DFT results

PBE gives TaNbAl10 (space group P312) (+1.5% biaxial strain in the (0001) plane) a lattice constant a of 5.086 Å, a lattice constant c of 8.922 Å, a density of 4.517 g/cm³, a mean distance to the nearest neighbour of 2.795 Å, a shortest distance from Al to its first shell of neighbours of 2.788 Å and a longest distance from Al to its first shell of neighbours of 3.009 Å.
PBE predicts that orthorhombic Zr3AlN (space group Cmcm, #63) (-0.5% biaxial strain in the (001) plane) has a lattice constant a of 3.352 Å, a lattice constant b of 11.51 Å, a lattice constant c of 9.045 Å, a density of 5.986 g/cm³, a mean distance to the nearest neighbour of 2.394 Å and a shortest distance from N to its first shell of neighbours of 2.256 Å. Experimentally, Zr3AlN (Cmcm) has a = 3.369, b = 11.498, c = 8.982 Å (single crystal, single-crystal X-ray diffraction, on the paper's own axes).
PBEsol predicts that orthorhombic ZnB4Ge (space group Pmmm, #47) (at 9 GPa) has a lattice constant a of 3.010 Å, a lattice constant b of 3.421 Å, a lattice constant c of 5.216 Å, a density of 5.604 g/cm³, a mean distance to the nearest neighbour of 1.963 Å and a shortest distance from Zn to its first shell of neighbours of 2.431 Å.
PBEsol predicts that tetragonal Be12V (space group I4/mmm, #139) (+0.5% biaxial strain in the (001) plane) has a lattice constant a of 7.255 Å, a lattice constant c of 4.141 Å, a density of 2.424 g/cm³, a mean distance to the nearest neighbour of 2.155 Å, a shortest distance from V to its first shell of neighbours of 2.531 Å and a longest distance from V to its first shell of neighbours of 2.766 Å. Experiment gives unstrained Be12V (I4/mmm) a = 7.266 Å. Experiment gives unstrained Be12V (I4/mmm) a density of 2.367 g/cm³ (X-ray density).
r2SCAN predicts that orthorhombic H2HgSnO4 (space group Pmc21, #26) (+1% biaxial strain in the (001) plane) has a lattice constant a of 3.304 Å, a lattice constant b of 4.964 Å, a lattice constant c of 10.92 Å, a density of 7.141 g/cm³, a mean distance to the nearest neighbour of 1.444 Å and a shortest distance from Hg to its first shell of neighbours of 2.277 Å.
PBEsol gives orthorhombic FeGe2 (space group Fmmm, #69) (+1% biaxial strain in the (001) plane) a lattice constant a of 4.860 Å, a lattice constant b of 8.315 Å, a lattice constant c of 8.330 Å, a density of 7.938 g/cm³, a mean distance to the nearest neighbour of 2.498 Å and a shortest distance from Ge to its first shell of neighbours of 2.531 Å. Experiment gives unstrained FeGe2 (tetragonal, I4/mcm) a density of 7.7 g/cm³.
rVV10 predicts that PdSeS (space group Pca21) (+1.5% biaxial strain in the (001) plane) has a lattice constant a of 7.704 Å, a lattice constant b of 5.941 Å, a lattice constant c of 5.723 Å, a density of 5.514 g/cm³, a mean distance to the nearest neighbour of 2.327 Å and a shortest distance from Pd to its first shell of neighbours of 2.388 Å.
rev-vdW-DF2 predicts that Al3B5N8 (space group Imm2) (at 3 GPa) has a lattice constant a of 2.693 Å, a lattice constant b of 23.30 Å, a lattice constant c of 4.841 Å, a density of 2.701 g/cm³, a mean distance to the nearest neighbour of 1.520 Å and a shortest distance from N to its first shell of neighbours of 1.367 Å.